{"compound": "SrMgBiH", "space_group": "P4/nmm", "method": "r2SCAN", "remark": "without LO-TO splitting", "top optical phonon [cm-1]": 787}
{"compound": "CaCuF6", "space_group": "R-3", "method": "PBEsol", "remark": "without LO-TO splitting", "top optical phonon [cm-1]": 552}
{"compound": "In₂CoSn", "space_group": "P6₃/mmc, hexagonal", "method": "r2SCAN", "remark": "doubtful; without LO-TO splitting", "top optical phonon [cm-1]": 158}
{"compound": "strontium carbonate (SrCO₃)", "space_group": "R3m, rhombohedral", "system": "uniaxial [11̄00] strain of +1%", "method": "PBEsol+D3(BJ)", "remark": "without LO-TO splitting", "top optical phonon [cm-1]": 1440, "lab value": "unstrained SrCO3 (Pnma): highest zone-centre phonon = 1546 cm⁻¹ (298 K, Raman spectroscopy)"}
{"compound": "hafnium germanate (HfGeO₄)", "space_group": "P4̄2₁m, tetragonal", "method": "PBEsol", "remark": "without LO-TO splitting", "top optical phonon [cm-1]": 803}
{"compound": "Ta₂ZrTiN₄", "space_group": "P3m1, trigonal", "method": "PBEsol", "remark": "without LO-TO splitting", "top optical phonon [cm-1]": 677}
{"compound": "BaIn2Ga2", "space_group": "I4/mmm", "method": "HSEsol+SOC", "remark": "without LO-TO splitting", "top optical phonon [cm-1]": 222}
{"compound": "strontium acetylide (SrC₂)", "space_group": "C2/m, monoclinic", "method": "vdW-DF3-opt1", "remark": "without LO-TO splitting", "top optical phonon [cm-1]": 1886, "lab value": "SrC2 (I4/mmm): highest zone-centre phonon = 1852 cm⁻¹ (Raman)"}
{"compound": "K2GeBr4", "space_group": "C2/m", "system": "on the lattice of K2SnBr4", "method": "HSE06", "remark": "without LO-TO splitting", "top optical phonon [cm-1]": 141}
{"compound": "K2HgSnTe4", "space_group": "I-42m", "system": "on the lattice of Rb2HgSnTe4", "method": "PBEsol", "remark": "without LO-TO splitting", "top optical phonon [cm-1]": 181}
{"compound": "TaNbSi₂P₂", "space_group": "P4mm, tetragonal", "method": "PET-OMAD-S (machine-learned potential)", "remark": "without LO-TO splitting", "top optical phonon [cm-1]": 463}
{"compound": "InB₃PSb₃", "space_group": "Pmm2, orthorhombic", "method": "HSE06", "remark": "without LO-TO splitting", "top optical phonon [cm-1]": 702}